Simulation summary

formula; symmetry; system; experiment; theory; mean atomic volume [Å^3/atom]
palladium (Pd); -; -; volume 14.71 Å³/atom (diffraction); EAM (force field); 14.7
AuBa2P; Fm-3m; biaxially strained by +1.5% in the (111) plane; -; MACE-MPA-0 (machine-learned potential); 31.9
ordered Cd0.4Zn0.6S0.4Se0.6; Imm2; uniaxial [010] strain of -1.5%; -; Stillinger-Weber (force field); 23.3
Ba2SeH2; I4/mmm; biaxially strained by -0.5% in the (100) plane; -; HISS; 23.9
Al3BAs4; Pmm2; -; -; LDA; 19.9
Ca3SnSe4; P4/mmm; -0.8% biaxial strain in the (001) plane; -; PBEsol; 25.4
In4AuNi3; Im-3m; -; -; LDA; 15.7
Ta5Ti; C2/m; -; -; MACE-MPA-0 (machine-learned potential); 18.0
Mo8Ta; I4/mmm; -; -; r²SCAN; 15.9
AgLaCu; P4/nmm; -; -; r2SCAN+SOC; 22.7
SnZn3S4; I-42m; -; -; PET-OMat-S (machine-learned potential); 23.2
zirconium diselenide (ZrSe2); R-3m; -; -; r2SCAN+D3(BJ)-ATM; 26.5